Simulation summary

| Compound | Space group | System | experiment | Method | Remark | Result |
|---|---|---|---|---|---|---|
| Ta2MoGa2 | No. 127 | - | - | PET-OMAD-S (machine-learned potential) | - | shear modulus (Hill average) 102.2 GPa; Young's modulus (Hill average) 261.2 GPa; elastic constant C11 292.9 GPa; elastic constant C12 179.3 GPa; elastic constant C13 132.6 GPa; elastic constant C33 291.2 GPa |
| β-MoB2 | - | - | - | PBEsol+DMFT | - | largest lasting moment of a d shell in the paramagnet 0.080 μB; largest instantaneous moment of a d shell 1.720 μB; mass enhancement of the quasiparticles 1.077 |
| paraelectric thiourea (CH4N2S) | - | 2 GPa | - | HSE06+D3 | - | longest distance from C to its first shell of neighbours 1.326 Å; change in volume -12.92 % |
| RbMgCrF6 | No. 149 | - | - | PBEsol | - | net moment 0.33 μB per atom |
| monoclinic FeNbO4 | No. 13 | - | volume 10.82 Å³/atom (diffraction) | r²SCAN | - | volume 10.9 Å³ per atom |
| ordered Ga0.2Al0.8Sb0.4As0.6 | No. 119 | - | - | r²SCAN | - | volume 25.3 Å³ per atom |
| LaLuO3 | No. 156 | uniaxial [11-20] strain of +1.5% | - | r²SCAN | - | hole mass (harmonic mean over directions) 1.241 m_e; energy relative to the unstrained cell 0.024 meV/atom; uniaxial stress, positive in tension 0.148 GPa |
| Au2In | No. 62 | - | - | optPBE-vdW | - | density of states within about 0.4 eV of the Fermi level 0.288 states/eV per atom |
| fcc Pt | - | - | volume 15.09 Å³/atom (diffraction) | WC | - | volume 15.2 Å³ per atom |
| TiMo2Al2 | P4/mbm | - | - | r²SCAN | - | energy of formation -0.28 eV per atom |
| Ta2Au2C | No. 166 | - | - | MACE-MPA-0 (machine-learned potential) | without LO-TO splitting | top optical phonon 434 cm⁻¹ |
| VNb | No. 25 | - | - | HSE06 | doubtful: it relaxed to a cell whose proportions differ from the given one's by over 8% | density of states within about 0.2 eV of the Fermi level 1.095 states/eV per atom |
| ordered PbS0.2Se0.8 | No. 87 | - | - | PET-OMat-S (machine-learned potential) | - | volume 29.4 Å³ per atom |
| Gd2Cu2In | No. 127 | - | - | MACE-MPA-0 (machine-learned potential) | - | lowest optical phonon at the zone centre (negative if imaginary) 55.96 cm⁻¹ |
| NiAlAsSe | No. 160 | - | - | PET-OMat-S (machine-learned potential) | - | shear modulus (Hill average) 18.96 GPa; Young's modulus (Hill average) 52.15 GPa; elastic constant C11 119.2 GPa; elastic constant C12 63.12 GPa; elastic constant C13 47.77 GPa; elastic constant C33 86.89 GPa |
| Ba2LuRuO6 | Fm-3m | started as P-1 | - | PBEsol | not the ground state | calculated band gap 0.00 eV |
| YbMn2Ge2 | No. 139 | +0.8% equibiaxial strain in (001) | unstrained YbMn2Ge2 (I4/mmm): a = 4.043, c = 10.941 Å (diffraction) | r²SCAN | not the ground state | lattice constant a 4.185 Å; lattice constant c 10.81 Å; density 7.513 g/cm³; mean distance to the nearest neighbour 2.668 Å; shortest distance from Yb to its first shell of neighbours 3.216 Å; longest distance from Yb to its first shell of neighbours 3.418 Å |
| Pb2TiTaO6 | No. 123 | - | - | r²SCAN | - | density of states within about 0.2 eV of the Fermi level 0.248 states/eV per atom; spin polarisation near the Fermi level 55.75 %; largest spin moment on one atom 0.610 μB |
| Cd3BeS2Te2 | Pm | - | - | HSE06 | - | density 5.138 g/cm³; mean distance to the nearest neighbour 2.415 Å; lattice constant a 7.293 Å; lattice constant b 4.227 Å; lattice constant c 7.438 Å; β of the conventional cell 110.3 ° |
| Zr3GeO8 | No. 121 | 1.5 GPa | - | PBEsol | - | mean electron mass 1.23 electron masses |
| In5GaP4Sb2 | No. 25 | -1.6% equibiaxial strain in (010) | - | M06-HF | - | calculated band gap 5.06 eV |
| MoTlOF2 | No. 74 | ordered C2/m structure | - | r²SCAN | doubtful: it includes the strain energy of another functional's geometry | energy relative to the P4/mmm order -36.86 meV/atom |
| ordered MgSe0.5S0.5 | No. 115 | - | - | PBEsol+D3(BJ) | - | volume 23.6 Å³ per atom |
| In2BSbAs2 | Imm2 | +0.5% uniaxial strain along [100] | - | r²SCAN | - | lattice constant a 4.059 Å; lattice constant b 4.070 Å; lattice constant c 18.19 Å; density 5.661 g/cm³; mean distance to the nearest neighbour 2.463 Å; shortest distance from As to its first shell of neighbours 2.308 Å |
| ordered MnSe0.75S0.25 | No. 215 | lattice parameters set to Mg4Se3S values | - | SevenNet-0 (machine-learned potential) | - | shear modulus (Hill average) 15.23 GPa; Young's modulus (Hill average) 41.73 GPa; elastic constant C11 65.61 GPa; elastic constant C12 47.21 GPa; elastic constant C44 21.36 GPa; Poisson's ratio (Hill average) 0.370 |
| TaPt | No. 221 | - | - | r²SCAN | doubtful: two programs disagree under PBEsol | refractive index at 193 nm 2.287; extinction coefficient at 193 nm 2.809 |
| ordered Cd0.2Hg0.4Zn0.4S | No. 20 | lattice parameters set to MgHg2Zn2S5 values | - | HSE12s | - | calculated band gap 1.64 eV |
| Na2ScTiO4 | No. 10 | +0.8% equibiaxial strain in (001) | - | PBEsol+DMFT | - | largest lasting moment of a d shell in the paramagnet 0.924 μB; largest instantaneous moment of a d shell 1.329 μB |
| W4CoRhAl6 | No. 164 | - | - | PBEsol | - | density of states within about 0.4 eV of the Fermi level 0.464 states/eV per atom |
| C2H6Hg | No. 14 | - | - | r2SCAN+rVV10 | - | mean electron mass 0.82 electron masses |
| V4Pt5Pd | No. 123 | - | - | HSE06 | - | volume 14.1 Å³ per atom |
| C5FeS5 | No. 15 | 2 GPa | - | r²SCAN | doubtful | mean electron mass 3.75 electron masses |